DFT results

| Crystal | Symmetry | Method | Volume per atom [Å³/atom] | observed |
|---|---|---|---|---|
| BaAl2Si2O8 | P-3 | DFT (r2SCAN) | 14.6 | BaAl2Si2O8 (P21/c): volume = 14.35 Å³/atom (diffraction) |
| D03 Fe3Ge | - | DFT (r2SCAN) | 11.9 | Fe3Ge (P63/mmc): volume = 12.21 Å³/atom (diffraction) |
| Ag1 Cs1 Te1 | P63/mmc | r2SCAN+rVV10 | 36.6 | - |
| As1 Mo2 Se3 Te1 | P-3m1 | r2SCAN+D4 | 22.7 | - |